Computed values

* ordered HfGe$_{0.5}$Si$_{0.5}$ in Amm2: hybrid DFT (HSE06) calculated band-gap energy 0.00 eV
* zirconium tin antimonide (Zr$_6$SnSb) in Amm2: DFT (r2SCAN) calculated band-gap energy 0.00 eV
* C$_{10}$H$_8$N$_2$O$_8$Se$_2$V$_2$ in P-1: hybrid DFT (HSE06) calculated band-gap energy 3.07 eV
* nickel hafnium sulfide (NiHf$_3$S$_6$) in R-3: DFT (r2SCAN) calculated band-gap energy 0.00 eV
* barium tin vanadium chloride (BaSn$_2$VCl$_8$) in P-1: hybrid DFT (HSE06) calculated band-gap energy 3.22 eV
* platinum tin selenide (PtSnSe) in P2$_1$3: hybrid DFT (HSE06) calculated band-gap energy 0.77 eV
* RuHF$_6$ in P-1: r2SCAN+rVV10 calculated band-gap energy 1.54 eV
* copper manganese tungsten oxide (CuMnWO$_6$) in P4$_2$nm: r2SCAN+U calculated band-gap energy 1.12 eV
* rubidium samarium erbium sulfide (Rb$_3$SmEr$_2$S$_6$) in C2/m: hybrid DFT (HSE06) (remark: 4f levels left out) calculated band-gap energy 3.19 eV
* strontium yttrium tantalum oxide (Sr$_2$YTaO$_6$) in I4/m: hybrid DFT (HSE06) calculated band-gap energy 5.46 eV; vs expt.: Sr2YTaO6 (P21/c): optical gap = 4.7 eV (at room temperature, from the onset of optical absorption)
* NbCs$_2$Br$_2$Cl$_4$ in I4/mmm: hybrid DFT (HSE06) calculated band-gap energy 1.35 eV
* RuO2 in P21/c: hybrid DFT (HSE06) calculated band-gap energy 0.93 eV; vs expt.: RuO2 (phase not stated): band gap = 0 eV (metallic, no gap)
* FeNi2GaN in P4/mmm: DFT (r2SCAN) calculated band-gap energy 0.00 eV
* CrNdO$_4$Cl in C2/m: DFT (r2SCAN) (remark: 4f levels left out) calculated band-gap energy 1.85 eV
* Ti$_2$Rh$_3$Sn$_2$ intermetallic in R3m: DFT (r2SCAN) calculated band-gap energy 0.00 eV
* SmKSiSe$_4$ in P2$_1$: hybrid DFT (HSE06) (remark: 4f levels left out) calculated band-gap energy 3.00 eV
* platinum germanide (Pt$_3$Ge$_2$) in Pnma: DFT (r2SCAN) calculated band-gap energy 0.00 eV
* potassium beryllium chromium fluoride (KBe$_2$CrF$_8$) in R-3: r2SCAN+U calculated band-gap energy 4.25 eV
* C$_{11}$H$_8$O$_3$ in C2/c: hybrid DFT (HSE06) calculated band-gap energy 3.01 eV
* MoPt$_6$Au intermetallic in P4/mmm: DFT (r2SCAN) calculated band-gap energy 0.00 eV
* rubidium terbium tin bromide (RbTbSnBr$_6$) in P312: r2SCAN+rVV10 (remark: 4f levels left out) calculated band-gap energy 3.69 eV
* rubidium potassium iron sulfide (RbKFe$_2$S$_4$) in C2: r2SCAN+rVV10 calculated band-gap energy 1.23 eV
* silver gallium oxide (AgGaO$_2$) in Pna2$_1$: hybrid DFT (HSE06) calculated band-gap energy 1.86 eV; vs expt.: band gap = 2.2 eV (powder)
* erbium protactinium molybdenum oxide (ErPaMoO$_6$) in P4$_2$nm: hybrid DFT (HSE06) (remark: 4f levels left out) calculated band-gap energy 1.80 eV